DFT results

compound; space group; theory; remark; result; experiment
cubic PbTiO3; No. 221; PBE; -; "G_VRH 91.02 GPa; polycrystalline Young's modulus (Hill) 232.2 GPa; stiffness matrix element C12 117.4 GPa; stiffness matrix element C44 97.15 GPa; polycrystalline transverse sound velocity 3.362 km s⁻¹"; "C44 62 GPa (cubic paraelectric, 783 K); PbTiO3 (P4mm): Young's modulus 81 GPa (298 K)"
Sn2Si3Ge5; C2; GFN1-xTB (tight binding); -; "G_VRH 33.14 GPa; polycrystalline Young's modulus (Hill) 86.59 GPa"; -
WZ InP; -; PBE; -; "G_VRH 31.07 GPa; polycrystalline Young's modulus (Hill) 79.41 GPa; stiffness matrix element C11 104.6 GPa; stiffness matrix element C12 42.35 GPa; stiffness matrix element C13 30.56 GPa"; InP (F-43m): shear modulus 34.3 GPa (isotropic average of measured elastic constants), Young's modulus 89 GPa
Lu4ZrO4Se4; No. 12; MACE-MPA-0 (machine-learned potential); -; "G_VRH 39.13 GPa; polycrystalline Young's modulus (Hill) 99.64 GPa"; -
SrCdSnH2; No. 156; vdW-DF-cx; -; "G_VRH 28.23 GPa; polycrystalline Young's modulus (Hill) 69.93 GPa; stiffness matrix element C11 99.31 GPa; stiffness matrix element C12 40.39 GPa; stiffness matrix element C13 25.17 GPa; stiffness matrix element C33 50.61 GPa"; -
SiSn; No. 186; PBEsol; -; "G_VRH 37.65 GPa; polycrystalline Young's modulus (Hill) 93.85 GPa; E − E(P3m1) 12.01 meV/atom; ν (Hill average) 0.246; empirical Vickers hardness estimate 5.686 GPa; polycrystalline longitudinal sound velocity 4.970 km s⁻¹"; -
In2PAs; No. 216; MACE-MPA-0 (machine-learned potential); -; "G_VRH 24.12 GPa; polycrystalline Young's modulus (Hill) 63.84 GPa; stiffness matrix element C11 79.22 GPa; stiffness matrix element C12 50.94 GPa; stiffness matrix element C44 34.48 GPa"; -
BiSbSe2Te; No. 160; PET-MAD-S 1.6+D3(BJ) (machine-learned potential); -; "G_VRH 18.49 GPa; polycrystalline Young's modulus (Hill) 47.17 GPa; stiffness matrix element C11 70.28 GPa; stiffness matrix element C12 23.58 GPa; stiffness matrix element C13 23.31 GPa; stiffness matrix element C33 43.03 GPa"; -
Co3PtSi4; No. 146; MACE-MPA-0 (machine-learned potential); -; "G_VRH 78.90 GPa; polycrystalline Young's modulus (Hill) 212.3 GPa; stiffness matrix element C11 337.7 GPa; stiffness matrix element C12 174.7 GPa; stiffness matrix element C13 166.7 GPa; stiffness matrix element C33 368.5 GPa"; -
NaScW2O8; No. 82; PET-MAD-S 1.6 (machine-learned potential); -; "G_VRH 29.45 GPa; polycrystalline Young's modulus (Hill) 80.31 GPa; stiffness matrix element C11 179.4 GPa; stiffness matrix element C12 73.95 GPa; stiffness matrix element C13 60.16 GPa; stiffness matrix element C33 144.6 GPa"; -
cubic perovskite RbMnF3; -; SevenNet-0 (machine-learned potential); -; "G_VRH 26.21 GPa; polycrystalline Young's modulus (Hill) 67.22 GPa; ν (Hill average) 0.282; polycrystalline longitudinal sound velocity 4.608 km s⁻¹; polycrystalline transverse sound velocity 2.537 km s⁻¹; θ_D^el 333.4 K"; shear modulus 34 GPa (cubic perovskite), Poisson's ratio 0.283 (perovskite (cubic), 295 K, Hill average from single-crystal constants, ultrasonic pulse), longitudinal speed of sound 5.115 km/s (perovskite, 300 K, Hill average of measured single-crystal constants, ultrasonic pulse), transverse speed of sound 2.811 km/s (perovskite, 300 K, Hill average of measured single-crystal constants, ultrasonic pulse), Debye temperature 375 K (300 K, from elastic constants)
wurtzite InSb; -; PBE; doubtful; "G_VRH 17.92 GPa; polycrystalline Young's modulus (Hill) 46.20 GPa; stiffness matrix element C11 61.65 GPa; stiffness matrix element C12 28.47 GPa; stiffness matrix element C13 18.05 GPa; stiffness matrix element C33 75.82 GPa"; "InSb (F-43m): shear modulus 22.1 GPa (isotropic average of measured elastic constants); InSb (zincblende, F-43m): Young's modulus 61.9 GPa (isotropic polycrystal average)"